Computed values

r2SCAN+SOC gives BaAg2Sn2 (I4/mmm) a cell volume per atom of 27.0 Å³ per atom. Measurements on it find a volume of 26.26 Å³/atom (diffraction).
PBEsol predicts that CrMn$_{2}$Ni (Fm$\bar{3}$m, no. 225) (remark: doubtful) has a cell volume per atom of 11.2 Å³ per atom.
r2SCAN+SOC predicts that Y$_{2}$Pd$_{5}$Si$_{2}$ (P4/mmm, no. 123) has a cell volume per atom of 17.0 Å³ per atom.
r2SCAN+SOC predicts that Ta$_{5}$Pd (P$\bar{1}$, no. 2) has a cell volume per atom of 17.5 Å³ per atom.
PBEsol gives W$_{2}$S$_{3}$ (P2$_{1}$/m, no. 11) a cell volume per atom of 16.0 Å³ per atom.
PET-OMat-S+D3(BJ) (machine-learned potential) predicts that ordered In$_{0.5}$Ga$_{0.5}$P (Cm, no. 8) has a cell volume per atom of 22.7 Å³ per atom.
HSE06 predicts that Ba$_{3}$La$_{2}$Y$_{2}$O$_{9}$ (R3, no. 146) has a cell volume per atom of 18.3 Å³ per atom.
PET-MAD-S 1.6 (machine-learned potential) gives Y$_{9}$Zn$_{2}$Ga (Cmmm, no. 65) a cell volume per atom of 28.2 Å³ per atom.